Ta2TiAl9 (Fmmm) was studied in MACE-MPA-0 (machine-learned potential), where its wavenumber of the lowest-lying optical phonon at the Brillouin zone centre (negative if imaginary) equals 88.13 cm-1.
AgScNb2O7 (I-4m2) (at 2.5 GPa) was studied in PW91, where its calculated band gap equals 0.71 eV.
Within vdW-DF-cx, YPb3 (Pm-3m) is found to have a wavenumber of the lowest-lying optical phonon at the Brillouin zone centre (negative if imaginary) of 66.05 cm-1.
Within r2SCAN+rVV10, Bi4PO4I (C2/m) (remark: doubtful: it includes the strain energy of another functional's geometry) is found to have a formation energy from the elements of -0.97 eV per atom.
L12 ZrIr3 was studied in LDA, where its wavenumber of the lowest-lying optical phonon at the Brillouin zone centre (negative if imaginary) equals 147.6 cm-1.
ReMoO6 (P4mm) was studied in SevenNet-0 (machine-learned potential), where its arithmetic mean of the Voigt and Reuss shear moduli equals 76.51 GPa, its E_VRH equals 196.3 GPa, its elastic constant C11 equals 281.1 GPa, its elastic constant C12 equals 164.4 GPa, its elastic constant C13 equals 88.72 GPa and its elastic constant C33 equals 180.1 GPa.
Within vdW-DF-cx, Rb3Bi2 (C2/c) (remark: doubtful: it includes the strain energy of another functional's geometry) is found to have a formation energy from the elements of -0.36 eV per atom.
CuCd5O6 (P31m) was studied in MACE-MPA-0 (machine-learned potential), where its elastic constant C44 equals 15.93 GPa.
Within GGA-PBEsol, Al4SbAs3 (P-43m) is found to have a harmonic mean of the directional hole effective masses of 0.188 m_e, an arithmetic mean of the Voigt and Reuss shear moduli of 35.64 GPa, an E_VRH of 89.99 GPa, an elastic constant C11 of 96.12 GPa and an elastic constant C12 of 46.68 GPa.
Within PBE+U, CsRb2NiF6 (R-3) is found to have a cell volume per atom of 20.3 Å³ per atom.
Zr9WMn3Ni (P63/mmc) was studied in GGA-PBE, where its net spin moment equals 0.00 Bohr magnetons per atom.
Sr2HfPbO6 (I4/m) was studied in r²SCAN (remark: doubtful), where its harmonic mean of the directional hole effective masses equals 1.347 m_e.
Within HSE06@PBE, rock-salt cesium chloride (pressure: 3 GPa) is found to have a calculated band gap of 6.44 eV. As measured, CsCl (Pm-3m) at ambient pressure has a band gap of 8.3 eV.
Within GGA-PBEsol, HfZrV4N6 (C2/m) is found to have a formation energy from the elements of -1.39 eV per atom.
Ru6Ge2Si (P-6) (using the Pd6Ge2Si cell parameters) was studied in GGA-PBE, where its D(E) averaged from about 0.2 eV below to about 0.2 eV above E_F equals 1.496 states/eV per atom, its largest on-site spin moment equals 0.001 μB and its electron spin polarization in an energy window around E_F equals -14.86 %.
Ba4MnTaO8 (Cmmm) was studied in PBE+U, where its formation energy from the elements equals -3.10 eV per atom.
Within SevenNet-l3i5 (machine-learned potential), Ag2ClBr (P3m1) is found to have a cell volume per atom of 29.7 Å³ per atom.
Within PET-OMat-S (machine-learned potential), CuPt-ordered InGaSb2 (R3m) (-2% axial strain in the [11-20] direction) is found to have a cell volume per atom of 33.0 Å³ per atom.
Ca3Mg (Fm-3m) was studied in GGA-PBE (remark: without LO-TO splitting), where its maximum zone-center phonon frequency (no LO-TO splitting) equals 179 cm-1.
Within SevenNet-l3i5 (machine-learned potential), Ru4Rh2CoIrAl8 (Cmmm) (remark: without LO-TO splitting) is found to have a maximum zone-center phonon frequency (no LO-TO splitting) of 414 cm-1.
Within PET-MAD-S 1.6 (machine-learned potential), CLLC (P4/mmm) is found to have a K_0 of 20 GPa.
Within MACE-MPA-0 (machine-learned potential), beta-lithium aluminide (biaxially strained by -2% in the (111) plane) (remark: without LO-TO splitting) is found to have a maximum zone-center phonon frequency (no LO-TO splitting) of 379 cm-1.
CoCu3 (C2/m) was studied in GGA-PBEsol, where its net spin moment equals 0.34 Bohr magnetons per atom.
Within LDA (VWN), Au2Sb (P4/nmm) is found to have a calculated band gap of 0.00 eV.
ZrRuC (P-62m) (biaxially strained by -1.2% in the (11-20) plane) was studied in PET-OMat-S (machine-learned potential), where its cell volume per atom equals 12.6 Å³ per atom.
MnFeCoAl (F-43m) was studied in RPBE, where its D(E) averaged from about 0.2 eV below to about 0.2 eV above E_F equals 1.007 states/eV per atom, its mean carrier speed at the Fermi energy equals 0.961 10⁵ m/s, its electron spin polarization in an energy window around E_F equals 96.39 % and its largest on-site spin moment equals 2.514 μB.
Within HSE06@PBE, orthorhombic InS (Pnnm) (started as P21/c) is found to have a calculated band gap of 1.51 eV. Measurements on it find a band gap of 1.9 eV (orthorhombic).
Within PET-OMAD-S (machine-learned potential), TaSiC2 (P3m1) is found to have an arithmetic mean of the Voigt and Reuss shear moduli of 89.04 GPa, an E_VRH of 234.0 GPa, an elastic constant C11 of 361.0 GPa, an elastic constant C12 of 119.0 GPa, an elastic constant C13 of 128.0 GPa and an elastic constant C33 of 423.4 GPa.
Within GGA-PBEsol, α-PbO2-type SnO2 (Pbcn) is found to have a cell volume per atom of 12.0 Å³ per atom. Measurements on SnO2 (P42/mnm) find a volume of 11.97 Å³/atom (diffraction).
NbZr2O6 (P-3m1) was studied in r²SCAN, where its formation energy from the elements equals -3.34 eV per atom.
Within MACE-MPA-0+D3(BJ) (machine-learned potential), LaTaO4 (P-4m2) (on the lattice of LuTaO4) (remark: without LO-TO splitting) is found to have a maximum zone-center phonon frequency (no LO-TO splitting) of 771 cm-1. Measurements on unstrained LaTaO4 (P21/c) find a highest zone-centre phonon of 832 cm⁻¹ (polycrystal, 97.5% dense, infrared reflectivity fit).
Within GGA-PBEsol, Al3NiN (Pm-3m) is found to have a calculated density of 4.352 g/cm3, a nearest-neighbor distance averaged over all atoms of 2.103 Å, an a of 3.885 Å and an average of the 2 shortest interatomic distances from the Al site of 1.942 Å.